Ba<sub>3</sub>ZrPb<sub>2</sub>O<sub>9</sub> [P-3m1] was studied in DFT-r2SCAN, where its volume equals 15.4 A^3/atom.
Within DFT-PBEsol, GeSi<sub>2</sub>N<sub>4</sub> [P2<sub>1</sub>/m] is found to have a G<sub>H</sub> of 102.6 GPa, a VRH Young's modulus of 266.9 GPa, a Poisson's ratio (Voigt–Reuss–Hill average) of 0.301, a Vickers hardness predicted by an empirical model of 15.49 GPa and a polycrystalline longitudinal sound velocity of 9.539 km s⁻¹.
MgScGaO4 [R3m] (+4.5% uniaxial strain along [0001]) was studied in GW (G₀W₀@PBE), where its computed direct band gap equals 4.581 eV.
HfSnO<sub>2</sub>S<sub>2</sub> [Cmmm] (at p = 16 GPa) was studied in DFT-PBE, where its mean density of states in a window of roughly ±0.2 eV centred on E<sub>F</sub> equals 0.126 states/eV per atom.
Cd<sub>2</sub>PCl [R3m] was studied in PET-OMat-S (machine-learned potential), where its elastic stiffness constant C<sub>44</sub> equals 5.21 GPa.
Within vdW-DF-cx, γ-TiAl [P4/mmm] is found to have a volume of 15.9 A^3/atom.
AlB<sub>3</sub>N<sub>2</sub>P<sub>2</sub> [R3m] was studied in GFN1-xTB (tight binding) (remark: doubtful: the gap is so narrow that the bands may be crossed or inverted), where its computed band gap E<sub>g</sub> equals 0.13 eV.
Within GFN1-xTB (tight binding), bcc tungsten (biaxially strained by -1% in the (110) plane) is found to have an energy difference ΔE with respect to the unstrained lattice of 6.110 meV/atom and an average in-plane stress (tensile positive) of -5.923 GPa.
Mg<sub>3</sub>SeTe<sub>2</sub> [I-4m2] was studied in MACE-MPA-0 (machine-learned potential), where its volume equals 31.7 A^3/atom.
Within HSEsol, rutile (titanium dioxide) (+2.4% biaxial strain in (110), no Poisson relaxation) is found to have a computed band gap E<sub>g</sub> of 3.13 eV. Experimentally, unstrained TiO2 (rutile, P42/mnm) has a band gap of 3.0 eV (bulk).
Within DFT-PBE, SnGeCS [R3m] (at p = 16 GPa) is found to have a computed band gap E<sub>g</sub> of 0.00 eV.
Within DFT-PBEsol, bcc cobalt is found to have a mean density of states in a window of roughly ±0.2 eV centred on E<sub>F</sub> of 1.490 states/eV per atom, a ⟨v<sub>F</sub>⟩ of 3.201 10⁵ m/s, a spin polarisation near the Fermi level of -80.16 % and a maximum spin magnetic moment on a single atom of 1.783 μB. When Co (Im-3m) is measured, the ordered moment is 1.7 μB (film, for Co).
Within PET-OMat-S (machine-learned potential), CdMnTe2 [R3m] (remark: not the ground state) is found to have a ΔE<sub>f</sub> of -0.28 eV per atom.
W<sub>2</sub>Mo<sub>2</sub>SSe<sub>7</sub> [Pm] was studied in DFT (LDA), where its m<sub>h</sub>* (harmonic average over directions) equals 0.911 m0.
Ta<sub>2</sub>VW<sub>3</sub> [Cmmm] was studied in DFT-PBE, where its mean density of states in a window of roughly ±0.2 eV centred on E<sub>F</sub> equals 0.796 states/eV per atom.
Within WC, SnGe [P3m1] is found to have an elastic stiffness constant C<sub>44</sub> of 23.54 GPa, a Poisson's ratio (Voigt–Reuss–Hill average) of 0.286, a Vickers hardness predicted by an empirical model of 3.860 GPa, a polycrystalline longitudinal sound velocity of 3.971 km s⁻¹, a shear sound speed (polycrystalline) of 2.173 km s⁻¹ and a θ<sub>D</sub>^el of 233.9 K.
Within DFT (LDA), CdMgSSe [P3m1] (uniaxially strained by +1.5% along [1-100]) is found to have a computed band gap E<sub>g</sub> of 1.23 eV.
Within DFT-PBE, cubic perovskite CaSnO3 [Pm-3m] is found to have a compression modulus of 148 GPa. When CaSnO3 (Pnma) is measured, the bulk modulus is 163 GPa (high-pressure diffraction).
SrCaAsI [Pmm2] was studied in PBEsol+D3(BJ), where its m<sub>h</sub>* (harmonic average over directions) equals 0.846 m0.
Within Stillinger-Weber (force field), CdZnSe<sub>2</sub> [I-42d] is found to have a compression modulus of 60 GPa.
Within DFT-r2SCAN, Ti<sub>2</sub>PtPdSi<sub>4</sub> [Pm] (at p = 5 GPa) is found to have a mean density of states in a window of roughly ±0.2 eV centred on E<sub>F</sub> of 0.361 states/eV per atom.
A freestanding sheet of SnZnSSe was studied in SCAN (remark: doubtful), where its conduction band minimum below the vacuum level equals 4.59 eV.
SbVCl4I4 [Pmmm] (+3% shear strain between [100] and [001]) was studied in DFT (LDA), where its mean density of states in a window of roughly ±0.2 eV centred on E<sub>F</sub> equals 0.448 states/eV per atom, its spin polarisation near the Fermi level equals 45.62 %, its maximum spin magnetic moment on a single atom equals 0.914 μB, its energy difference ΔE with respect to the unstrained lattice equals 1.571 meV/atom and its shear stress component equals 0.591 GPa.
Within PBE+D3, CuZnCl<sub>4</sub> [P-4m2] (biaxially strained by -2.25% in the (001) plane) is found to have a magnetization M of 0.17 μB/atom.
Al<sub>2</sub>InN<sub>3</sub> [P-3m1] (+2% biaxial strain in (0001), no Poisson relaxation) was studied in PET-OMat-S (machine-learned potential), where its energy difference ΔE with respect to the unstrained lattice equals 13.61 meV/atom and its average in-plane stress (tensile positive) equals 10.53 GPa.
HfNb<sub>2</sub>GeO<sub>8</sub> [Cm] was studied in DFT-PBE, where its ρ<sub>calc</sub> equals 5.450 g/cc, its nearest-neighbor distance averaged over all atoms equals 1.936 angstrom, its a equals 11.14 angstrom, its b equals 3.920 angstrom, its lattice parameter c equals 8.199 angstrom and its angle β between the conventional lattice vectors a and c equals 106.1 degrees.
Within PBE0, Ba<sub>2</sub>TiPbO<sub>6</sub> [Amm2] is found to have a computed band gap E<sub>g</sub> of 2.60 eV.
Within rev-vdW-DF2, NaCl-type gallium antimonide is found to have a ΔE<sub>f</sub> of 0.04 eV per atom. Measurements on GaSb (F-43m) find a formation enthalpy of -41.8 kJ/mol, or -0.217 eV/atom (298 K).
Re2SeMoO12 [P4mm] (on the lattice of Re2WMoO12) was studied in DFT-r2SCAN (remark: doubtful), where its mean density of states in a window of roughly ±0.4 eV centred on E<sub>F</sub> equals 0.106 states/eV per atom.
Sn4SSe3 [Pm] was studied in PBE0, where its computed band gap E<sub>g</sub> equals 1.72 eV. Measurements on Sn4SSe3 (alloy, Pnma) find a band gap of 0.99 eV (77 K).
B2 RuAl [Pm-3m] was studied in PET-MAD-S 1.6 (machine-learned potential), where its volume equals 13.2 A^3/atom. Measurements on it find a volume of 13.39 Å³/atom (diffraction).
SmSI-type hafnium nitride chloride (+2.4% biaxial strain in (0001), no Poisson relaxation) was studied in PBE+D3(BJ) (remark: without LO-TO splitting), where its maximum zone-center phonon frequency (no LO-TO splitting) equals 621 cm^-1. Measurements on unstrained HfNCl (R-3m) find a highest zone-centre phonon of 633 cm⁻¹ (Raman spectroscopy).